{"formula": "InBiS2 (indium bismuth sulfide)", "sg": "R-3m, #166", "case": "(0001) plane strained biaxially by +0.8%", "xc": "optPBE-vdW", "volume per atom [Å³/atom]": 27.0}
{"formula": "intermetallic Co5AlCu", "sg": "I4mm, #107", "case": "(001) plane strained biaxially by -0.8%", "xc": "EAM (force field)", "remark": "doubtful: it relaxed to a cell whose proportions differ from the given one's by over 8%", "volume per atom [Å³/atom]": 11.8}
{"formula": "CaZn7O8", "sg": "P3m1", "xc": "rigid-ion Morse (force field)", "volume per atom [Å³/atom]": 12.3}
{"formula": "Ba3Ti2O7 (barium titanium oxide)", "sg": "Imm2, #44", "xc": "SG4", "volume per atom [Å³/atom]": 14.0}
{"formula": "C9H6CrO3", "sg": "P21/m", "observed": "volume = 11.10 Å³/atom (100 K, diffraction)", "xc": "rVV10", "volume per atom [Å³/atom]": 10.8}
{"formula": "CaCdZnSi2 (calcium cadmium zinc silicide)", "sg": "I-4m2, #119", "xc": "MACE-MPA-0 (machine-learned potential)", "volume per atom [Å³/atom]": 20.0}
{"formula": "intermetallic Fe7Mn3PdNi3", "sg": "P4mm, #99", "xc": "DFT (r2SCAN)", "remark": "doubtful", "volume per atom [Å³/atom]": 12.5}
{"formula": "intermetallic TaRh", "sg": "R-3m, #166", "xc": "DFT (r2SCAN)", "volume per atom [Å³/atom]": 15.8}